{"formula": "Fr2AgAsCl6", "sg": "#225", "xc": "PBEsol+SOC", "mean atomic volume [Å3/atom]": 27.6}
{"formula": "ScBiO3", "sg": "#12", "xc": "HSE06", "mean atomic volume [Å3/atom]": 14.3, "observed": "ScBiO3 (C2): volume = 13.73 Å³/atom (diffraction)"}